Simulation summary

MgHgSe2 in R3m, -1% biaxial strain in the (10-10) plane
functional: PET-OMat-S (machine-learned potential)
volume per atom: 28.5 Å³/atom

rock-salt MnTe in Fm-3m, on the lattice of CrTe
functional: PBE
average DOS within approximately ±0.2 eV of the Fermi level: 0.677 states/eV per atom
⟨v_F⟩: 5.136 10⁵ m/s
spin polarization near the Fermi level: -24.72 %
VRH shear modulus G: 29.46 GPa
Hill-averaged Young's modulus: 72.23 GPa
stiffness matrix element C11: 103.1 GPa
experiment: MnTe (F-43m): Young's modulus = 34 GPa (film, nanoindentation on the)